Computed values

## orthorhombic Be$_{2}$ZnSSe$_{2}$ [Cmc2$_{1}$]
DFT (r2SCAN) results
density: 4.231 g/cm³
mean distance to the nearest neighbour: 2.188 Å
lattice constant a: 11.00 Å
lattice constant b: 6.405 Å
lattice constant c: 6.090 Å
mean distance from the Be site to its 4 nearest neighbours: 2.209 Å

## monoclinic Tl$_{3}$OCl [C2/m]
r2SCAN+rVV10 results
density: 8.854 g/cm³
mean distance to the nearest neighbour: 2.675 Å
lattice constant a: 12.31 Å
lattice constant b: 3.634 Å
lattice constant c: 11.18 Å
β of the conventional cell: 94.41 °

## Sr2CuGe [Amm2]
DFT (r2SCAN) results
density: 4.510 g/cm³
mean distance to the nearest neighbour: 2.792 Å
lattice constant a: 4.458 Å
lattice constant b: 4.813 Å
lattice constant c: 10.69 Å
mean distance from the Cu site to its 2 nearest neighbours: 2.435 Å

## tetragonal Sr$_{2}$TeS [P4/mmm]
DFT (r2SCAN) results
density: 4.212 g/cm³
mean distance to the nearest neighbour: 3.207 Å
mean distance from S to its 6 nearest neighbours: 3.208 Å
mean distance from Te to its 6 nearest neighbours: 3.208 Å

## rhombohedral zirconium aluminum carbide (Zr$_{2}$AlC) [R3m]
DFT (r2SCAN) results
density: 5.287 g/cm³
mean distance to the nearest neighbour: 2.483 Å
lattice constant a: 3.307 Å
lattice constant c: 22.03 Å
mean distance from the Zr site to its 3 nearest neighbours: 2.292 Å
experiment: Zr2AlC (P63/mmc): density = 5.3 g/cm³ (theoretical density from lattice parameters)

## monoclinic Te$_{4}$SbAs$_{3}$I$_{4}$ [Cm]
r2SCAN+D3(BJ) results
density: 5.511 g/cm³
mean distance to the nearest neighbour: 2.844 Å
lattice constant a: 13.81 Å
lattice constant b: 8.227 Å
lattice constant c: 9.866 Å
β of the conventional cell: 132.8 °

## tetragonal ruthenium aluminum germanide (Ru$_{2}$AlGe) [P4/mmm]
DFT (r2SCAN) results
density: 9.430 g/cm³
mean distance to the nearest neighbour: 2.584 Å
mean distance from Al to its 8 nearest neighbours: 2.584 Å
mean distance from Ge to its 8 nearest neighbours: 2.584 Å

## cubic magnesium silver platinum antimonide (Mg$_{4}$AgPt$_{3}$Sb$_{4}$) [P$\bar{4}$3m]
DFT (r2SCAN) results
density: 8.332 g/cm³
mean distance to the nearest neighbour: 2.729 Å
lattice constant a: 6.338 Å
mean distance from Pt to its 8 nearest neighbours: 2.725 Å
mean distance from Ag to its 8 nearest neighbours: 2.804 Å

## YCoAl2 [Cmcm]
DFT (r2SCAN) results
density: 4.750 g/cm³
mean distance to the nearest neighbour: 2.534 Å
lattice constant a: 4.011 Å
lattice constant b: 10.10 Å
lattice constant c: 6.965 Å
mean distance from the Al site to its 12 nearest neighbours: 2.915 Å

## trigonal thallium indium ruthenium hydride (TlInRuH$_{6}$) [P312]
DFT-PBEsol results
density: 6.401 g/cm³
mean distance to the nearest neighbour: 1.820 Å
lattice constant a: 4.682 Å

## tetragonal cobalt vanadium silicide (Co$_{2}$VSi$_{2}$) [I4/mmm]
DFT (r2SCAN) results
density: 6.167 g/cm³
mean distance to the nearest neighbour: 2.299 Å
lattice constant a: 3.541 Å
lattice constant c: 9.664 Å
mean distance from the V site to its 16 nearest neighbours: 2.871 Å

## trigonal InGaSbAs [P3m1]
DFT (r2SCAN) results
density: 5.493 g/cm³
mean distance to the nearest neighbour: 2.602 Å
lattice constant a: 4.312 Å
lattice constant c: 21.47 Å
mean distance from the Sb site to its 4 nearest neighbours: 2.729 Å

## cubic scandium zinc nitride (Sc$_{3}$ZnN) [Pm$\bar{3}$m]
DFT (r2SCAN) results
density: 4.214 g/cm³
mean distance to the nearest neighbour: 2.375 Å
lattice constant a: 4.387 Å
mean distance from the N site to its 6 nearest neighbours: 2.194 Å

## SrHfF6 [Fm-3m], started as R-3
DFT (r2SCAN) results
density: 3.658 g/cm³
mean distance to the nearest neighbour: 2.054 Å
lattice constant a: 8.837 Å
shortest distance from Hf to another atom: 2.003 Å

## monoclinic Ta$_{4}$Ge$_{3}$Sn [Pm]
DFT (r2SCAN) results
density: 11.56 g/cm³
mean distance to the nearest neighbour: 2.749 Å
lattice constant a: 6.901 Å
lattice constant b: 2.872 Å
lattice constant c: 7.848 Å
β of the conventional cell: 101.8 °

## rhombohedral Ga$_{7}$P$_{2}$Bi$_{2}$Sb$_{3}$ [R3m]
DFT (r2SCAN) results
density: 5.825 g/cm³
mean distance to the nearest neighbour: 2.544 Å
lattice constant a: 4.247 Å
lattice constant c: 72.98 Å
mean distance from the Bi site to its 4 nearest neighbours: 2.683 Å

## monoclinic potassium sodium nitride (K$_{2}$NaN$_{9}$) [C2/m]
DFT-PBEsol results
density: 1.740 g/cm³
mean distance to the nearest neighbour: 1.564 Å
lattice constant a: 6.903 Å
lattice constant b: 12.00 Å
lattice constant c: 5.716 Å
β of the conventional cell: 113.7 °

## PtAl4 [I4/mmm]
DFT-PBEsol results
density: 6.495 g/cm³
mean distance to the nearest neighbour: 2.730 Å
lattice constant a: 2.835 Å
lattice constant c: 19.28 Å
mean distance from the Pt site to its 12 nearest neighbours: 2.718 Å

## BaCuGa3 [I4mm]
DFT (r2SCAN) results
density: 6.396 g/cm³
mean distance to the nearest neighbour: 2.722 Å
lattice constant a: 4.419 Å
lattice constant c: 10.90 Å
mean distance from the Ga site to its first shell of neighbours: 2.558 Å

## trigonal titanium molybdenum aluminum carbide (Ti$_{5}$MoAl$_{2}$C$_{4}$) [P$\bar{3}$m1]
DFT (r2SCAN) results
density: 4.799 g/cm³
mean distance to the nearest neighbour: 2.226 Å
lattice constant a: 3.066 Å
lattice constant c: 18.58 Å
mean distance from the Mo site to its 6 nearest neighbours: 2.201 Å

## half-Heusler LuPdBi [F$\bar{4}$3m]
DFT-PBEsol results
density: 11.55 g/cm³
mean distance to the nearest neighbour: 2.839 Å
lattice constant a: 6.557 Å
mean distance from the Lu site to its 4 nearest neighbours: 2.839 Å
experiment: a = 6.568 Å (half-Heusler (MgAgAs type), single crystal, 295 K, single-crystal X-ray diffraction)

## Be3RuTi4 [Im-3m]
DFT-PBEsol results
density: 5.100 g/cm³
mean distance to the nearest neighbour: 2.566 Å
lattice constant a: 5.926 Å
mean distance from Be to its 8 nearest neighbours: 2.566 Å
mean distance from Ru to its 8 nearest neighbours: 2.566 Å

## HfIrAuIn [F-43m]
DFT (r2SCAN) results
density: 15.68 g/cm³
mean distance to the nearest neighbour: 2.863 Å
lattice constant a: 6.612 Å
mean distance from the Au site to its 8 nearest neighbours: 2.863 Å

## cubic intermetallic MgAuPdZn [F$\bar{4}$3m]
DFT (r2SCAN) results
density: 10.51 g/cm³
mean distance to the nearest neighbour: 2.722 Å
lattice constant a: 6.287 Å
mean distance from the Au site to its 8 nearest neighbours: 2.722 Å

## hexagonal intermetallic Zr$_{3}$Ir$_{2}$PdAl$_{3}$ [P$\bar{6}$2m]
DFT-PBEsol results
density: 9.131 g/cm³
mean distance to the nearest neighbour: 2.656 Å
lattice constant a: 7.186 Å
lattice constant c: 3.438 Å
mean distance from the Ir site to its 9 nearest neighbours: 2.748 Å

## tetragonal magnesium beryllium zinc sulfide (MgBe$_{2}$ZnS$_{4}$) [P$\bar{4}$2m]
DFT (r2SCAN) results
density: 2.785 g/cm³
mean distance to the nearest neighbour: 2.206 Å
lattice constant a: 5.145 Å
lattice constant c: 5.315 Å
mean distance from S to its 4 nearest neighbours: 2.257 Å

## Hf2W3VC6 [P3m1]
DFT (r2SCAN) results
density: 13.28 g/cm³
mean distance to the nearest neighbour: 2.182 Å
lattice constant a: 3.124 Å
lattice constant c: 15.26 Å
mean distance from the W site to its 6 nearest neighbours: 2.192 Å

## YTlGeCl6 [P312]
DFT (r2SCAN) results
density: 3.360 g/cm³
mean distance to the nearest neighbour: 2.714 Å
lattice constant a: 6.938 Å
lattice constant c: 6.860 Å
mean distance from the Cl site to its 2 nearest neighbours: 2.659 Å

## orthorhombic calcium gallium silicide (CaGaSi) [Imma]
DFT-PBEsol results
density: 4.083 g/cm³
mean distance to the nearest neighbour: 2.853 Å
lattice constant a: 5.380 Å
lattice constant b: 5.420 Å
lattice constant c: 7.692 Å
mean distance from the Ga site to its 6 nearest neighbours: 2.703 Å

## hexagonal intermetallic ScPt$_{2}$Ga [P6$_{3}$/mmc]
DFT (r2SCAN) results
density: 12.29 g/cm³
mean distance to the nearest neighbour: 2.641 Å
lattice constant a: 4.260 Å
lattice constant c: 8.678 Å
mean distance from the Sc site to its 8 nearest neighbours: 2.857 Å

## cubic intermetallic LiTaRuPb [F$\bar{4}$3m]
DFT (r2SCAN) results
density: 12.68 g/cm³
mean distance to the nearest neighbour: 2.764 Å
lattice constant a: 6.382 Å
mean distance from the Pb site to its 8 nearest neighbours: 2.764 Å

## orthorhombic intermetallic TaNb$_{3}$Ru$_{2}$ [Amm2]
DFT (r2SCAN) results
density: 11.08 g/cm³
mean distance to the nearest neighbour: 2.748 Å
lattice constant a: 4.520 Å
lattice constant b: 4.522 Å
lattice constant c: 9.701 Å
mean distance from Ta to its 14 nearest neighbours: 2.967 Å